Crystal, Symmetry, Method, Remark, top zone-centre optical mode [cm⁻¹], experiment
CsBaPS4, Pnma, r2SCAN+rVV10, without LO-TO splitting, 579, -
KSmTe₂, R3̄m, r2SCAN+rVV10, without LO-TO splitting, 152, -
TaNb(PO4)3, R3c, r²SCAN, has imaginary modes; without LO-TO splitting, 1235, -
KEr(SO₄)₂, P2₁/c, r²SCAN, without LO-TO splitting, 1261, -
Cu₉SbAs₂S₁₂, I4̄2m, r²SCAN, without LO-TO splitting, 343, -
BiZrSi₂O₈, I4̄m2, r²SCAN, has imaginary modes; without LO-TO splitting, 995, -
Sb₂Se₃, R3̄c, r2SCAN+rVV10, has imaginary modes; without LO-TO splitting, 194, "Sb2Se3 (Pnma): highest zone-centre phonon 213 cm⁻¹ (at 300 K, by Raman spectroscopy, on a single crystal)"
CaC₂-III, C2/m, r²SCAN, without LO-TO splitting, 1931, CaC2 (I4/mmm): highest zone-centre phonon 1860 cm⁻¹ (powder)
Cu₂WO₄, P1̄, r²SCAN, without LO-TO splitting, 928, -
LiPd, P-6m2, r²SCAN, without LO-TO splitting, 397, -
CsTlNiF₆, Imma, r2SCAN+U, has imaginary modes; without LO-TO splitting, 542, -
Ba2Mn3Sb2O2, I4/mmm, r²SCAN, has imaginary modes; without LO-TO splitting, 351, -